Q: What does PBE0@PBE give for a 2D slab of GeHfO3?
A: The ionization energy is 6.86 eV.

Q: What does HSE06@PBE give for a 2D slab of Pb4Se3S?
A: The electron affinity (EA) is 2.92 eV.

Q: What does DFT (PBE) give for MgZnCdHgSe4 [Pm]?
A: The S-wave velocity of the polycrystalline material is 1.784 km/s and the Debye characteristic temperature from elastic data is 197.1 K.

Task: estimate the DFT (PBEsol) result for Sb replacing Ge (site 1 of 2) in SiGe [P6_3mc] (1 out of 16).
Answer: unit cell dimension a 3.947 Å, lattice constant c 12.88 Å, average of the 4 shortest interatomic distances from the doping site 2.593 Å and relative change in volume per atom 1.417 %

Q: What does rev-vdW-DF2 give for a 2D slab of rhombohedral GeSe (1 ML) (remark: doubtful)?
A: The ionization energy is 6.25 eV.
As measured, GeSe (orthorhombic (GeS-type, Pnma)) has an ionisation energy of 5.47 eV (photoemission).

Task: estimate the DFT (PBEsol) result for a neutral Hf interstitial in HfO2 [P4_2/nmc] (24-atom supercell, O-rich conditions) (remark: doubtful).
Answer: ΔEf 15.18 eV

Q: What does PBE+D3(BJ) give for a neutral Se-site vacancy (next to 3 V) in VNbSe4 [P-6m2] (supercell of 24 atoms)?
A: The avg. 1NN radial relaxation around the defect (+ outward, − inward) is 0.273 Å and the greatest distance moved by any host atom is 0.710 Å.

Q: What does DFT (LDA) give for the GaNO4(100) surface [I-4] (9.1 Å thick film)?
A: The ionization energy is 7.99 eV.